DFT results

[r²SCAN] SnCdSSe (space group R3m, rhombohedral): ρ_calc = 5.947 g/cm³, avg. NN distance rNN = 2.830 angstrom, unit-cell parameter a = 4.087 angstrom, lattice constant c = 19.82 angstrom, mean bond length between the Cd site and its 6 nearest neighbours = 2.819 angstrom
[SCAN] cubic perovskite BaCrO₃ (remark: not the ground state): net magnetic moment μ = 0.40 Bohr magnetons per atom
[GGA-PBEsol] MnPtTe₂ (space group Pmma, orthorhombic): calculated bandgap energy = 0.00 eV
[GGA-PBE] NbZrTaO₆ (space group P3m1, trigonal): ΔHf = -2.67 eV atom⁻¹
[GGA-PBEsol] scandium aluminate (space group C2/c, monoclinic): average volume per atom = 9.4 Å³ per atom; vs observed: ScAlO3 (Pnma): volume 9.30 Å³/atom (283 K, diffraction)
[GGA-PBE] GeSi₂N₄ (space group Pm, monoclinic): calculated bandgap energy = 3.69 eV
[GGA-PBE] PdNi₇ (space group Pmmm, orthorhombic), +0.75% (001) biaxial strain: D(E) averaged from about 0.2 eV below to about 0.2 eV above EF = 1.697 states/eV per atom, spin polarisation near the Fermi level = -80.05 %, maximum local spin moment = 0.682 μ_B, E_strain = 1.186 meV/atom, mean biaxial stress (tension positive) = 2.372 GPa
[PET-OMat-S (machine-learned potential)] CdCrSeTe (space group R3m, rhombohedral): ΔHf = -0.23 eV atom⁻¹
[MACE-MPA-0 (machine-learned potential)] Cr₃RuAs₄ (space group P2/m, monoclinic): ΔHf = -0.17 eV atom⁻¹
[GGA-PBEsol] NaCuS (space group P4/nmm), +3% biaxial strain in the (001) plane: minimum optical phonon frequency ω_min at the Γ point (imaginary modes negative) = 66.56 cm^-1
[PET-OMAD-S+D3(BJ) (machine-learned potential)] InGaSe2 (space group P-3m1) (remark: without LO-TO splitting): top zone-centre optical mode = 270 cm^-1
[GGA-PBE] MgZn₄O₅ (space group R3m, rhombohedral): ΔHf = -1.67 eV atom⁻¹
[r²SCAN] rock-salt magnesium oxide, uniaxial strain ∥ [111]: +3%: electron effective mass = 0.35 mₑ
[MACE-MPA-0 (machine-learned potential)] scandia (space group P4₂/mcm, tetragonal): ΔHf = -3.28 eV atom⁻¹; vs observed: Sc2O3 (Ia-3): formation enthalpy -455.4 kcal/mol (298 K)
[SevenNet-l3i5 (machine-learned potential)] ScBN₂ (space group P3m1, trigonal): elastic stiffness constant C11 = 182.8 GPa, elastic stiffness constant C12 = 194.5 GPa, elastic stiffness constant C13 = 109.2 GPa, elastic stiffness constant C33 = 324.1 GPa, elastic stiffness constant C44 = -56.34 GPa
[GGA-PBEsol] HfMoN2 (space group P-6m2): calculated bandgap energy = 0.00 eV
[SevenNet-0 (machine-learned potential)] CsMo₂Se₆ (space group Fd3̄m, cubic): minimum optical phonon frequency ω_min at the Γ point (imaginary modes negative) = -46.28 cm^-1
[WC] Li₂LuCl₅ (space group I4/m, tetragonal), -2.25% axial strain along [110] at fixed cross-section: calculated bandgap energy = 4.40 eV
[r²SCAN] MgHgTe₂ (space group Fd3̄m, cubic) (remark: doubtful): energy per atom referenced to the P4/mmm atomic arrangement = 52.34 meV/atom
[PBE+U] MnZnSnO4 (space group Pnma): ΔHf = -1.83 eV atom⁻¹
[HSE] tin dioxide (space group P4₂/nmc, tetragonal), using the ZrO₂ cell parameters: calculated bandgap energy = 2.19 eV; vs observed: SnO2 (P42/mnm): band gap 3.5 eV (n-type electrode)
[r²SCAN] Ga₂Al₂BP₅ (space group R3m, rhombohedral), uniaxial strain ∥ [112̄0]: -1.5%: calculated direct band gap = 0.953 eV
[GGA-PBE] Al2PAs (space group P-4m2), on the lattice of Ga2PAs: avg. NN distance rNN = 2.421 angstrom, mean bond length between the Al site and its 4 nearest neighbours = 2.436 angstrom
[PBE+D3(BJ)] Hf₂ZrSe₃Te₃ (space group Cm, monoclinic), uniaxial strain ∥ [010]: +1%: D(E) averaged from about 0.2 eV below to about 0.2 eV above EF = 0.204 states/eV per atom, E_strain = 0.592 meV/atom, tension-positive uniaxial stress = 0.730 GPa
[WC] Cu3Au-type TiZn₃: elastic stiffness constant C44 = 85.08 GPa, Poisson's ratio (Hill) = 0.312, polycrystalline P-wave velocity = 5.098 km s⁻¹, polycrystalline shear wave velocity = 2.662 km s⁻¹, θD from the mean sound velocity = 365.4 K
[LAK] SiGeO₄ (space group P2₁/c, monoclinic): calculated direct band gap = 3.733 eV
[HSE06@PBE] MgZn₂S₃ (space group P3m1, trigonal), 2 GPa: calculated direct band gap = 3.473 eV
[MEAM (force field)] MnCoFe6 (space group Pmm2) (remark: without LO-TO splitting): top zone-centre optical mode = 273 cm^-1
[MACE-MPA-0 (machine-learned potential)] HfZrGe₂O₈ (space group C222, orthorhombic): average volume per atom = 12.8 Å³ per atom
[SevenNet-0 (machine-learned potential)] L10 NiPt: Hill-averaged shear modulus GH = 70.92 GPa, Young's modulus (Voigt–Reuss–Hill average) = 193.5 GPa, elastic stiffness constant C11 = 371.5 GPa, elastic stiffness constant C12 = 126.2 GPa, elastic stiffness constant C13 = 213.0 GPa, elastic stiffness constant C33 = 292.5 GPa
[rev-vdW-DF2] orthorhombic germanium monosulfide, uniaxial strain ∥ [001]: +2% (remark: doubtful): hole effective mass mh* harmonically averaged over directions = 0.474 mₑ; vs observed: unstrained GeS (orthorhombic layered, Pnma): hole mass 1.59 m_e (along b, 77 K, ARPES)
[PBE+D3(BJ)] V₂S₂SeTe (space group P3m1, trigonal): net magnetic moment μ = 0.28 Bohr magnetons per atom